We ran DFT-LDA on the (010) surface of GaBAl2As2Sb2 (Cm) (10.0 Å film) and found that its electron affinity is 4.50 eV. We ran MACE-MPA-0 (machine-learned potential) on the neutral point defect Va$_{Ge}$ (site 2 of 3) in Sn$_{2}$Ge$_{3}$Si$_{7}$ (P3m1, #156) (36-atom supercell, elemental reference states) and found that its formation energy is 2.69 eV. We ran PBE+D3(BJ) on a 2D sheet of vanadium(IV) selenide (P$\bar{3}$m1, #164) (1 monolayer) and found that its energy of cleavage is 0.60 J m⁻². When the neutral point defect Al$_{As}$ in Al$_{3}$PAs$_{2}$ (I$\bar{4}$m2, #119) (30-atom supercell, elemental reference states) is calculated with r²SCAN, the formation energy is 4.30 eV. When ordered MgH$_{2}$Mo$_{0.5}$W$_{0.5}$O$_{5}$ (P1, #1) is calculated with GGA-PBEsol, the density is 3.864 g/cc, the mean nearest-neighbor separation is 1.541 Å, the a is 5.664 Å, the lattice parameter b is 5.800 Å, the cell parameter along the c axis is 6.893 Å and the average bond length from Mo to its 4 closest atoms is 1.771 Å. When the neutral point defect Va$_{Sn}$ (next to 3 Ge and 1 Si) in ordered Sn$_{0.3}$Ge$_{0.3}$Si$_{0.4}$ (Cm, #8) (supercell size: 30 atoms) is calculated with r²SCAN (remark: doubtful: the moment doesn't fit the electron count, so bands are partly filled on this k-mesh), the total magnetic moment per cell is 0.672 μB and the maximum atom-resolved spin moment is 0.043 μB. We ran MACE-MPA-0 (machine-learned potential) on a ZrTiVN$_{3}$(11$\bar{2}$0) slab (P3m1, #156) (film thickness 9.1 Å) and found that its surface energy per unit area is 1.96 J m⁻². When Li$_{3}$LaCSe (P3m1, #156) is calculated with GGA-PBE, the B$_{0}$ is 51 GPa. We ran optB88-vdW on Cd$_{6}$SSe$_{5}$ (P3m1, #156) and found that its calculated largest eigenvalue gap in the neighborhood of the Fermi level is 0.592 eV and its calculated energy of the lowest unoccupied state relative to the highest occupied state is 0.592 eV. We ran TPSS on the neutral point defect Va$_{Pb}$ in HPbOBr (Pnma, #62) (32-atom supercell, elemental reference states) (remark: doubtful: it includes the strain energy of another functional's geometry) and found that its formation energy is 4.60 eV. When the point defect Mn$_{Si}$ in ordered Ge$_{0.75}$Si$_{0.25}$ (P3m1, #156) (1 in every 9 substituted) is calculated with GGA-PBE, the a is 4.008 Å, the cell parameter along the c axis is 6.616 Å, the avg. dopant–NN distance (4 neighbors) is 2.454 Å and the lattice volume change on a per-atom basis is 0.170 %. We ran MACE-MPA-0 (machine-learned potential) on CoPt$_{3}$Pd$_{8}$Ni$_{4}$ (R3m, #160) and found that its B$_{0}$ is 184 GPa. We ran PET-OMat-S (machine-learned potential) on ordered Ge$_{1.5}$Si$_{1.5}$N$_{4}$ (R$\bar{3}$m, #166) and found that its VRH shear modulus G is 199.6 GPa, its E$_{Hill}$ is 473.4 GPa, its elastic tensor component C$_{11}$ is 560.9 GPa, its elastic tensor component C$_{12}$ is 120.8 GPa, its elastic tensor component C$_{13}$ is 73.70 GPa and its elastic tensor component C$_{33}$ is 602.7 GPa. When an ordered Sc$_{0.8}$Al$_{0.2}$N(110) slab (I4/mmm, #139) (film thickness 8.9 Å) is calculated with GGA-PBE, the surface energy per unit area is 1.03 J m⁻². When the point defect In$_{Si}$ (next to 4 Sn) in ordered Si$_{0.5}$Sn$_{0.25}$Ge$_{0.25}$ (Pmm2, #25) (1 in every 12 substituted) is calculated with r²SCAN, the a is 4.060 Å, the lattice parameter b is 12.48 Å, the cell parameter along the c axis is 5.826 Å, the avg. dopant–NN distance (4 neighbors) is 2.734 Å and the lattice volume change on a per-atom basis is 1.969 %. We ran r²SCAN on the (10-10) surface of Rb2SnF6 (P-3m1) (10.7 Å film) and found that its electron affinity is 1.69 eV. When a HfZr$_{2}$N$_{3}$(001) slab (Immm, #71) (film thickness 14.4 Å) is calculated with vdW-DF-cx, the calculated band-gap energy is 0.00 eV. We ran GGA-PBEsol on ordered Ta$_{0.5}$Nb$_{0.5}$ (Pm$\bar{3}$m, #221) and found that its density of states within about 0.4 eV of the Fermi energy is 1.329 states/eV per atom and its mixing energy relative to Nb and Ta in the Im$\bar{3}$m structure is -1.795 meV/atom. We ran SevenNet-0 (machine-learned potential) on yttrium orthotantalate (P2$_{1}$, #4) and found that its ΔH$_{f}$ is -3.21 eV/atom. In the lab, YTaO4 (M' monoclinic, P2/c) shows a formation enthalpy of -2067 kJ/mol, or -3.571 eV/atom (powder, 298 K, oxide melt solution calorimetry with literature oxide enthalpies). When Pb$_{4}$SnSe$_{5}$ (R$\bar{3}$m, #166) is calculated with PET-OMAD-S (machine-learned potential), the average volume per atom is 28.0 Å3/atom. We ran GGA-PBEsol on a hexagonal tantalum heminitride(10$\bar{1}$0) slab (P$\bar{3}$1m, #162) (film thickness 9.1 Å) and found that its density of states within about 0.2 eV of the Fermi energy is 0.675 states/eV per atom. We ran GGA-PBE on a B1 baria(001) slab (film thickness 14.0 Å) and found that its calculated band-gap energy is 2.08 eV. In the lab, bulk BaO (rocksalt, Fm-3m) shows a band gap of 4.0 eV. We ran HSE06@PBE on a Te$_{5}$Se(100) slab (C2, #5) (film thickness 5.8 Å) and found that its electron affinity is 5.30 eV. We ran GGA-PBEsol on the neutral point defect Va$_{As}$ (next to 4 Al) in ordered Ga$_{0.25}$Al$_{0.75}$As (Amm2, #38) (supercell size: 32 atoms) and found that its average outward breathing displacement of the defect's nearest neighbours is -0.293 Å and its maximum atomic displacement in the host lattice is 0.398 Å.